Formation energy: calculated and measured

Li(H2SeO3)(HSeO3) (Pc): lab: -1371.7 kJ/mol, or -1.1847 eV/atom (formation enthalpy, single crystal, 298.15 K, solution calorimetry) | calculated: PBE -1.053 eV/atom; r2SCAN -1.099 eV/atom; PBE0 -1.055 eV/atom
bixbyite Lu2O3: lab: -1878 kJ/mol, or -3.892 eV/atom (formation enthalpy, 298 K); -1880 kJ/mol, or -3.897 eV/atom (formation enthalpy); -1878.2 kJ/mol, or -3.8932 eV/atom (formation enthalpy, cubic, 298 K); -449.8 kcal/mol, or -3.901 eV/atom (formation enthalpy, 298 K) | calculated: PBEsol -3.613 eV/atom; LDA -3.898 eV/atom; r2SCAN -3.86 eV/atom
Y3Fe5O12 (Ia-3d): lab: -4980 kJ/mol, or -2.58 eV/atom (formation enthalpy, cubic garnet, powder, 298 K, oxide melt drop solution calorimetry) | calculated: PBEsol -2.217 eV/atom; LDA -2.392 eV/atom; PBE0 -2.547 eV/atom
CaCu5-type LaCu5 (P6/mmm): lab: -75.7 kJ/mol, or -0.131 eV/atom (formation enthalpy, 298 K) | calculated: PBEsol -0.133 eV/atom; PBE -0.137 eV/atom; r2SCAN -0.138 eV/atom
BiCuS2 (Pnma): lab: -138.2 kJ/mol, or -0.3581 eV/atom (formation enthalpy, 298 K, EMF) | calculated: r2SCAN -0.361 eV/atom; PBEsol -0.327 eV/atom; PBE -0.291 eV/atom
K2PdCl6 (Fm-3m): lab: -1188 kJ/mol, or -1.368 eV/atom (formation enthalpy, 298 K); -1187 kJ/mol, or -1.367 eV/atom (formation enthalpy, single crystal, 298 K) | calculated: HSE06 -1.249 eV/atom; PBE -1.203 eV/atom
PuRh2 (Fd-3m): lab: -180 kJ/mol, or -0.62 eV/atom (formation enthalpy, 298 K, Knudsen effusion mass spectrometry) | calculated: PET-OMat-S (machine-learned potential) -0.501 eV/atom; r2SCAN -0.625 eV/atom; PBEsol -0.598 eV/atom
ZnTe (F-43m): lab: -119.2 kJ/mol, or -0.6177 eV/atom (formation enthalpy, zincblende, 298 K); -120 kJ/mol, or -0.622 eV/atom (formation enthalpy, cubic); -30 kcal/mol, or -0.65 eV/atom (formation enthalpy, 298 K) | calculated: LDA -0.401 eV/atom; HSE06 -0.62 eV/atom; PBE -0.468 eV/atom
PuGa6 (P4/nbm): lab: -238.1 kJ/mol, or -0.3525 eV/atom (formation enthalpy, solution calorimetry) | calculated: r2SCAN -0.287 eV/atom
B2 YIr: lab: -132 kJ/mol, or -0.683 eV/atom (formation enthalpy, powder, direct synthesis calorimetry at 1473 K) | calculated: PBEsol -0.777 eV/atom; BEEF-vdW -0.839 eV/atom; PBE -0.786 eV/atom
ScCo2 (Fd-3m): lab: -97.5 kJ/mol, or -0.337 eV per atom (formation enthalpy, give or take 0.022, by direct synthesis calorimetry); -97.49 kJ/mol, or -0.3368 eV/atom (formation enthalpy, powder, direct synthesis calorimetry) | calculated: PBE0 -0.207 eV/atom; PBEsol -0.37 eV/atom; HSE06 -0.21 eV/atom
BaYCo2O5 (P4/mmm): lab: -2044 kJ/mol, or -2.354 eV per atom (formation enthalpy, with 5.018 oxygen atoms per formula unit, at 298 K, by solution calorimetry) | calculated: PBE -2.021 eV/atom; r2SCAN+U -2.381 eV/atom; r2SCAN+U+rVV10 -2.386 eV/atom
NH4SCN (P21/c): lab: -18.8 kcal/mol, or -0.102 eV/atom (formation enthalpy, single crystal, 298 K); -20 kcal/mol, or -0.108 eV/atom (formation enthalpy, thiocyanate, single crystal) | calculated: r2SCAN+rVV10 -0.221 eV/atom
cubic spinel LiMn2O4: lab: -1381 kJ/mol, or -2.044 eV/atom (formation enthalpy, 298 K) | calculated: PBE -1.855 eV/atom; r2SCAN -2.123 eV/atom
witherite (BaCO3) (Pnma): lab: -1216 kJ/mol, or -2.521 eV/atom (formation enthalpy, 298 K); -1218.8 kJ/mol, or -2.5264 eV/atom (formation enthalpy, witherite, 298.15 K) | calculated: HSE06 -2.367 eV/atom; r2SCAN -2.45 eV/atom; LDA -2.574 eV/atom
CuCr2O4 (I41/amd): lab: -1293.3 kJ/mol, or -1.9149 eV/atom (formation enthalpy, tetragonal, 298 K); -1293 kJ/mol, or -1.9151 eV/atom (formation enthalpy, 298 K) | calculated: HSE06 -1.889 eV/atom; r2SCAN -1.951 eV/atom; r2SCAN+rVV10 -1.996 eV/atom